{"compound": "ZrPdNi2Si4", "space_group": "#6", "system": "+4.5% biaxial strain in the (001) plane", "method": "PBEsol", "atomic volume [Å^3/atom]": 14.2}
{"compound": "wurtzite gallium(III) phosphide", "space_group": "#186", "system": "+3% biaxial strain in the (0001) plane", "method": "PBE", "atomic volume [Å^3/atom]": 21.9, "experimental value": "unstrained GaP (F-43m): volume = 20.24 Å³/atom (diffraction)"}
{"compound": "Ta2CS", "space_group": "Amm2", "method": "PBEsol", "atomic volume [Å^3/atom]": 14.2}
{"compound": "LiCu3O2", "space_group": "#224", "method": "r2SCAN", "atomic volume [Å^3/atom]": 10.5}
{"compound": "Ba3Ti2SnO9", "space_group": "#65", "method": "SevenNet-0 (machine-learned potential)", "atomic volume [Å^3/atom]": 13.6}
{"compound": "Ga4AlP5", "space_group": "#160", "system": "-0.75% biaxial strain in the (0001) plane", "method": "PET-OMat-S (machine-learned potential)", "atomic volume [Å^3/atom]": 20.6}
{"compound": "InGaAl2N4", "space_group": "#111", "method": "PET-OMAD-S+D3(BJ) (machine-learned potential)", "atomic volume [Å^3/atom]": 11.6}
{"compound": "KLaTi2O6", "space_group": "#38", "system": "at 4 GPa", "method": "MACE-MPA-0 (machine-learned potential)", "atomic volume [Å^3/atom]": 11.9}
{"compound": "WMo2ReSe8", "space_group": "#25", "system": "+1% biaxial strain in the (010) plane", "method": "GFN1-xTB (tight binding)", "remark": "doubtful: it relaxed to a cell whose proportions differ from the given one's by over 8%", "atomic volume [Å^3/atom]": 19.7}
{"compound": "W3MoS8", "space_group": "#44", "system": "+1% uniaxial strain along [100]", "method": "PBE+D3(BJ)", "atomic volume [Å^3/atom]": 17.5}
{"compound": "HfTi3N2", "space_group": "Amm2", "system": "+0.5% uniaxial strain along [010]", "method": "PET-MAD-S 1.6 (machine-learned potential)", "atomic volume [Å^3/atom]": 13.1}
{"compound": "Zn4SSe2Te", "space_group": "#6", "method": "PBEsol", "atomic volume [Å^3/atom]": 22.8}
{"compound": "Na4CdTl3", "space_group": "#115", "method": "PET-OMAD-S (machine-learned potential)", "atomic volume [Å^3/atom]": 25.1}
{"compound": "BaSrTi2O6", "space_group": "Fm-3m", "system": "+1% biaxial strain in the (111) plane", "method": "rigid-ion Morse (force field)", "atomic volume [Å^3/atom]": 12.7}
{"compound": "Mg2TiHfO6", "space_group": "R3", "method": "LAK", "atomic volume [Å^3/atom]": 10.9}
{"compound": "tantalum dioxyfluoride", "space_group": "#123", "system": "-1.5% uniaxial strain along [110]", "method": "PET-OMAD-S (machine-learned potential)", "atomic volume [Å^3/atom]": 15.1}